Simulation summary

formula	space group	system	functional	result	lab value
TiTaNb2Co8	P-4m2	-	r²SCAN	lattice constant a 4.771 Å; lattice constant c 6.748 Å	-
intermetallic RuCu3Al6	P3m1, trigonal	In_Al center (site 1 of 6), 1 of 18 replaced	r²SCAN	lattice constant a 4.138 Å; lattice constant c 10.16 Å; mean distance from the doped site to its 11 nearest neighbours 2.822 Å; change in volume per atom 1.571 %	-
Mg2TaN3 (magnesium tantalum nitride)	C2/c, monoclinic	Se_N center (next to 3 Mg and 2 Ta), 1 of 24 replaced	r²SCAN	lattice constant a 9.624 Å; lattice constant b 6.214 Å; lattice constant c 5.741 Å; mean distance from the doped site to its 5 nearest neighbours 2.444 Å; change in volume per atom 3.234 %	-
AgHg2InTe4 (silver mercury indium telluride)	I-42m, tetragonal	I_Te center, 1 of 16 replaced	r²SCAN	lattice constant a 6.618 Å; lattice constant c 12.97 Å; mean distance from the doped site to its 4 nearest neighbours 3.149 Å; change in volume per atom 1.812 %	-
intermetallic ZrTi4Ir	C2/m, monoclinic	-	r²SCAN	lattice constant a 9.808 Å; lattice constant b 4.527 Å; lattice constant c 5.581 Å	-
MoSSe	Pnnm, orthorhombic	-	r²SCAN+D3(BJ)	lattice constant a 5.589 Å; lattice constant b 12.75 Å; lattice constant c 3.234 Å	-
LuAgSn	P-62m	Au substituting for Ag, 16.7% Au	r²SCAN	lattice constant a 7.271 Å; lattice constant c 4.411 Å; mean distance from the doped site to its 12 nearest neighbours 3.165 Å; change in volume per atom -0.238 %	-
intermetallic Pt9ZnIn2	P4/mmm, tetragonal	-	PBEsol	lattice constant a 3.962 Å; lattice constant c 11.82 Å	-
Hf2Se3 (hafnium selenide)	Cc, monoclinic	P_Se center (site 3 of 6), 1 of 24 replaced	r²SCAN	lattice constant a 11.17 Å; lattice constant b 6.455 Å; lattice constant c 13.06 Å; mean distance from the doped site to its 4 nearest neighbours 2.526 Å; change in volume per atom 0.029 %	-
intermetallic Sc4TiIn5	P4/mmm, tetragonal	-	r²SCAN	lattice constant a 3.147 Å; lattice constant c 21.77 Å; density 6.174 g/cm³; mean distance to the nearest neighbour 3.100 Å; shortest distance between two atoms 3.010 Å	-
La3InO6 (lanthanum indium oxide)	Cmc21, orthorhombic	P_O center (site 4 of 4), 1 of 24 replaced	HSE06	lattice constant a 9.534 Å; lattice constant b 12.04 Å; lattice constant c 5.885 Å; mean distance from the doped site to its nearest neighbour 2.522 Å; change in volume per atom 3.184 %	-
Cd4HgS4Se	R3m	-	HSE06	lattice constant a 4.203 Å; lattice constant c 51.48 Å; density 5.423 g/cm³; mean distance to the nearest neighbour 2.560 Å; shortest distance between two atoms 2.544 Å	-
copper indium sulfide	R3m, rhombohedral	-	r²SCAN	lattice constant a 3.918 Å; lattice constant c 19.17 Å	-
intermetallic Y4PdCu2Zn	-	(11-20)-oriented slab, parent-cubic {110} orientation, with a thickness of about 7 Å	PBEsol	lattice constant a 8.469 Å; lattice constant b 8.481 Å; mean distance to the nearest neighbour 2.880 Å; height between the outermost atoms 4.919 Å	-
Ti3InN (titanium indium nitride)	R-3m, rhombohedral	-	r²SCAN	lattice constant a 5.942 Å; lattice constant c 7.177 Å	-
intermetallic Cu5Al2	R-3m, rhombohedral	-	r²SCAN	lattice constant a 2.659 Å; lattice constant c 42.85 Å; density 7.059 g/cm³; mean distance to the nearest neighbour 2.543 Å; shortest distance between two atoms 2.528 Å	-
YTlSSe	P63mc, hexagonal	P_S center, 1 of 8 replaced	r²SCAN	lattice constant a 4.093 Å; lattice constant c 15.19 Å; mean distance from the doped site to its 3 nearest neighbours 2.806 Å; change in volume per atom -0.411 %	-
titanium trisulfide	P21/m, monoclinic	Pd_Ti center, 1 of 8 replaced	r²SCAN+rVV10	lattice constant a 5.020 Å; lattice constant b 3.425 Å; lattice constant c 8.859 Å; mean distance from the doped site to its 8 nearest neighbours 2.661 Å; change in volume per atom 1.632 %	-
intermetallic VPd3	Pm-3m, cubic	Sr_V center, 1 of 8 replaced	PBEsol	lattice constant a 3.874 Å; mean distance from the doped site to its 12 nearest neighbours 2.868 Å; change in volume per atom 2.890 %	-
ZrTiTe3 (zirconium titanium telluride)	P-1, triclinic	Se_Te center (4-fold site), 1 of 18 replaced	r²SCAN	lattice constant a 3.951 Å; lattice constant b 7.165 Å; lattice constant c 9.899 Å; mean distance from the doped site to its 4 nearest neighbours 2.699 Å; change in volume per atom -0.935 %	-
SnGa4O7 (tin gallium oxide)	Pmn21, orthorhombic	Al_Sn center, 1 of 4 replaced	r²SCAN	lattice constant a 12.92 Å; lattice constant b 5.343 Å; lattice constant c 5.090 Å; mean distance from the doped site to its 3 nearest neighbours 1.780 Å; change in volume per atom 0.606 %	-
SnGe2Te3	P3m1, trigonal	-	r²SCAN+rVV10	lattice constant a 4.257 Å; lattice constant c 11.07 Å	-
intermetallic Ni7Zn	Fm-3m, cubic	Co_Ni center (next to 12 Ni), 1 of 28 replaced	r²SCAN	lattice constant a 7.006 Å; mean distance from the doped site to its 12 nearest neighbours 2.473 Å; change in volume per atom 0.062 %	-
Ta4CoSi (tantalum cobalt silicide)	P4/mcc, tetragonal	-	r²SCAN	lattice constant a 6.171 Å; lattice constant c 4.971 Å; density 14.22 g/cm³; mean distance to the nearest neighbour 2.540 Å; shortest distance between two atoms 2.486 Å	a = 6.178, c = 4.984 Å (polycrystal, 300 K, powder X-ray Rietveld)